DFT results

Within DFT (PBEsol), Ti2Cu3 (I4/mmm) is found to have an atomic volume of 13.4 A^3/atom. In the lab, it shows a volume of 13.77 Å³/atom (diffraction).

ordered Al0.5Ga0.5N (P3m1) (uniaxial strain ∥ [11-20]: +1.2%) was studied in DFT (r2SCAN), where its atomic volume equals 11.0 A^3/atom.

CuGe2SSe2 (Imm2) was studied in DFT (r2SCAN), where its atomic volume equals 18.9 A^3/atom.

Within SevenNet-0 (machine-learned potential), TaMoSi2C4 (P3m1) (external pressure of 6 GPa) is found to have an atomic volume of 11.6 A^3/atom.

Within PET-OMat-S (machine-learned potential), PtAlIn (P4/nmm) is found to have an atomic volume of 20.0 A^3/atom.

ZnYAlSeTe3 (P1) was studied in DFT (PBEsol), where its atomic volume equals 29.9 A^3/atom.

ordered Cd0.2Zn0.8O (Immm) (uniaxial strain ∥ [010]: +4.5%) was studied in DFT (r2SCAN), where its atomic volume equals 10.7 A^3/atom.

Within rev-vdW-DF2, Nb3TeI7 (P3m1) (uniaxial strain ∥ [11-20]: +1.6%) is found to have an atomic volume of 32.0 A^3/atom.

Within DFT (PBEsol), YPd2Sb (P6_3/mmc) is found to have an atomic volume of 19.6 A^3/atom.

Within BEEF-vdW, PbHg5S4Se2 (P3m1) is found to have an atomic volume of 30.6 A^3/atom.

K3AlF6 (I4/m) was studied in hybrid DFT (HSE06), where its atomic volume equals 15.8 A^3/atom.

Within PET-OMAD-S (machine-learned potential), V7Cu (I4/mmm) is found to have an atomic volume of 12.7 A^3/atom.

Mo3Si5Ge (C2) was studied in PET-MAD-S 1.6 (machine-learned potential), where its atomic volume equals 13.5 A^3/atom.

Within EAM (force field), Pd6AuCu (P4/mmm) (uniaxial strain ∥ [001]: -2.4%) is found to have an atomic volume of 14.7 A^3/atom.

HfTaAg (P4/nmm) was studied in r²SCAN+SOC, where its atomic volume equals 18.8 A^3/atom.

K2TiN2 (P-3m1) was studied in DFT-LDA, where its atomic volume equals 17.1 A^3/atom.